DFT (PBE) run on AuCu3-type LaBi3 finished: electronic DOS in a window of about ±0.2 eV centered on the Fermi energy = 0.585 states/eV per atom
LAK run on Ca2AuN (Fm-3m), at 7.5 gigapascals finished: me* = 0.18 m0
PBE+D3(BJ) run on bismuth antimonide (R3m), +4.5% equibiaxial strain in (11-20) finished: cell volume per atom = 35.1 Å³/atom
SevenNet-l3i5 (machine-learned potential) run on Li16Sb2N8O (R-3) finished: Hill shear modulus = 59.50 GPa, Young's modulus (Voigt–Reuss–Hill average) = 144.2 GPa, single-crystal elastic constant C11 = 168.9 GPa, single-crystal elastic constant C12 = 44.49 GPa, single-crystal elastic constant C13 = 51.94 GPa, single-crystal elastic constant C33 = 121.4 GPa
DFT (PBEsol) run on Fe4N (Pm-3m), +1% uniaxial strain along [001] (remark: doubtful) finished: net spin moment = 1.60 μB/atom; vs experiment: unstrained Fe4N (cubic, Pm-3m): saturation moment per atom = 1.78 μB (low temperature)
HSE06@PBE run on Hf3SiO8 (C2/m) finished: calculated Eg = 4.52 eV
DFT (PBEsol) run on ceria (I41/amd) finished: cell volume per atom = 17.7 Å³/atom; vs experiment: CeO2 (Fm-3m): volume = 13.19 Å³/atom (295 K, diffraction)
PET-OMAD-S (machine-learned potential) run on vanadium oxytrifluoride (P41) (remark: doubtful: it includes the strain energy of another functional's geometry) finished: E − E(Pnc2) = -69.69 meV atom⁻¹
GFN1-xTB (tight binding) run on SiGe (P-6m2), uniaxial [11-20] strain of -1% finished: lowest zone-center optical phonon frequency (negative if imaginary) = 61.85 cm⁻¹
DFT (PBEsol) run on KAuS (Cmcm), -2.4% uniaxial strain along [001], other dimensions held finished: calculated min. direct gap = 2.129 eV
DFT (PBE) run on ZrSnSe2Te2, sheet, +1.5% biaxial strain in its plane finished: electronic DOS in a window of about ±0.2 eV centered on the Fermi energy = 0.301 states/eV per atom, energy relative to the unstrained structure = 3.876 meV atom⁻¹, mean in-plane stress (σxx + σyy)/2 (negative in compression) = 0.865 N/m
LDA+U run on K2SrC2O6 (R-3m) finished: single-crystal elastic constant C33 = 66.35 GPa, single-crystal elastic constant C44 = 13.71 GPa, Poisson's ratio νH in the Hill approximation = 0.337, polycrystalline P-wave velocity = 5.349 km/s, S-wave velocity of the polycrystalline material = 2.655 km/s, Debye characteristic temperature from elastic data = 368.1 K
DFT (PBEsol) run on Mn2Ni4CdSi (R-3m) finished: cell volume per atom = 12.1 Å³/atom
r2SCAN meta-GGA run on Ag2Se (Fm-3m), -2.4% biaxial strain in the (001) plane finished: cell volume per atom = 21.7 Å³/atom; vs experiment: unstrained Ag2Se (P212121): volume = 19.80 Å³/atom (diffraction)
DFT (PBEsol) run on MnFe2Pt4Ni5 (Pmm2), uniaxial [100] strain of +1.5% finished: electronic DOS in a window of about ±0.4 eV centered on the Fermi energy = 0.866 states/eV per atom, spin polarization near the Fermi level = -31.62 %, highest spin moment of any atom = 3.463 μB, energy relative to the unstrained structure = 1.582 meV atom⁻¹, uniaxial stress (+ tensile, − compressive) = 2.756 GPa
HSE06@PBE run on CsRbCa2I6 (P4/mmm), lattice parameters set to CsRbPb2I6 values finished: calculated min. direct gap = 4.731 eV